HfB₂O₅ [P2₁/c], temperature: 300 | Boltzmann equation in the hybrid HSE06 | average κ_L at 300 K (HSE06, BTE): 13.03 W m⁻¹ K⁻¹ | HSE06 lattice thermal conductivity along the least conductive direction at 300 K: 11.6 W m⁻¹ K⁻¹ | κ_L,max/κ_L,min at 300 K (HSE06, BTE): 1.35 | mean frequency-normalised phonon linewidth at 300 K from HSE06 Boltzmann transport: 0.86 % | fractional contribution of the wave-like channel to κ_ph at T = 300 K (BTE, HSE06 force constants): 3.57 %
ThYO₂N [P3m1] | r2SCAN meta-GGA | mass per unit volume: 8.18 g/cm^3 | signed distance to the hull of all other phases (positive above): 156 meV/atom | cohesive energy per atom: 7.25 eV per atom
wurtzite-derived Zn₂PN₃ | HSE06 hybrid DFT | calculated band gap: 4.15 eV [expt.: band gap 3.7 eV (powder, diffuse reflectance)]
Rb₄O [I4/mmm], (113) face | r²SCAN+rVV10 | surface formation energy: 0.18 J/m2
Bi₃AgO₆ [P2₁/c] | r2SCAN meta-GGA | bulk modulus K: 93 GPa
Cu2ZnSiTe3S [Cm] | HSE06 hybrid DFT | formation energy: -0.38 eV per atom
Be₇ZnCd₂Te₁₀ [P-4m2] | r²SCAN+rVV10 | mass per unit volume: 5.36 g/cm^3 | signed distance to the hull of all other phases (positive above): 36 meV/atom | cohesive energy per atom: 3.26 eV per atom
GaHg₂MgCuTe₅ [C222₁], (010) face | r²SCAN+rVV10 | IP: 5.07 eV
PdNiO₃ [R3c] | r²SCAN+U | elastic shear modulus: 95 GPa | modulus of elasticity in tension: 248 GPa
VOF3 [P-421m] | r2SCAN meta-GGA | bulk modulus K: 12 GPa
NiZnGa2 [P42/mnm] | r2SCAN meta-GGA | mass per unit volume: 7.24 g/cm^3 | signed distance to the hull of all other phases (positive above): 56 meV/atom | cohesive energy per atom: 3.17 eV per atom | DOS(E_F): 0.26 per eV per atom
MgGe₃Te₄ [Cm] | r²SCAN+rVV10 | mass per unit volume: 5.84 g/cm^3 | signed distance to the hull of all other phases (positive above): 38 meV/atom | cohesive energy per atom: 3.27 eV per atom
BaGeP₂ [I-42d] | HSE06+D3 | total magnetic moment per atom: 0.00 μ_B/atom
In₇NbS₂ [P-3m1] | r2SCAN meta-GGA | formation energy: -0.39 eV per atom
WMo2Re [Fm-3m], spin-orbit: if heavy | Eliashberg theory (on r²SCAN's linear response, with PBEsol's spin-orbit correction) | superconducting transition temperature from isotropic Eliashberg theory: 10.2 K | T_c (anisotropic Eliashberg, r2SCAN, any SOC correction included): 10.7 K | electron-phonon coupling constant λ: 0.90 | logarithmic moment ω_log of the Eliashberg spectral function at the r2SCAN level, after any spin-orbit correction: 18.4 meV | r2SCAN electronic specific heat coefficient γ, including any spin-orbit correction: 14.11 mJ/(mol K²) | intrinsic London penetration depth from r²SCAN, with any correction for spin-orbit coupling: 33 nm
hexavanadium tridecaoxide (V₆O₁₃) [Fmmm], (001) face | r2SCAN meta-GGA | surface formation energy: 0.32 J/m2
Ti₄BeZn₃Cs₈O₁₆ [P1] | r2SCAN meta-GGA | mass per unit volume: 4.86 g/cm^3 | signed distance to the hull of all other phases (positive above): 20 meV/atom | cohesive energy per atom: 4.87 eV per atom
ScLu₃O₆ [Ia-3] | HSE06 hybrid DFT | calculated band gap: 5.41 eV
SnCu₅Th [Pnma], (112) face | r²SCAN+rVV10 | electron work function: 3.89 eV
FeLi₄H₆ [R-3c] | r²SCAN+rVV10 | formation energy: -0.41 eV per atom
SnSi [F-43m] | HSE06 hybrid DFT | calculated direct band gap: 1.38 eV
Zr2CoNiGeSb [R3m] | Meep, on r²SCAN with the gap of HSE06 | extinction ratio of the wire-grid polariser at a wavelength of 365 nm: 52.1 dB | wire-grid transmittance T at λ = 365 nm: 55 %
vanadium disilicide (VSi₂) [Ccce], (310) face | r2SCAN meta-GGA | electron work function: 4.32 eV [expt.: VSi2 (P6222): work function 3.2 eV (298 K)]
NbRu3RhGa3 [R-3m] | DFT (PBEsol) | elastic shear modulus: 95 GPa | modulus of elasticity in tension: 252 GPa
Zr6ON2 [Pnnm], (102) surface | r2SCAN meta-GGA | electron work function: 2.89 eV
RuW [P4/mmm], (201) face | r2SCAN meta-GGA | electron work function: 4.51 eV
InRhO3 [Pnma] | revTPSS | mass per unit volume: 7.95 g/cm^3
Hf₃LiN₄ [Pm-3m] | r2SCAN meta-GGA | formation energy: -1.78 eV per atom
Al₃IrHf₂ [P6₃/mmc], (21-30) face | DFT (PBEsol) | surface formation energy: 2.01 J/m2
Ti₈LiC₇O₂ [P-3m1], (0001) face | r2SCAN meta-GGA | electron work function: 1.44 eV
SnAu₂Tm₂ [P4₂/mnm] | r2SCAN meta-GGA | atomic volume: 22.3 Å3/atom
Pb₃TmPr₄Ge [Cmc2₁] | r2SCAN meta-GGA | formation energy: -0.81 eV per atom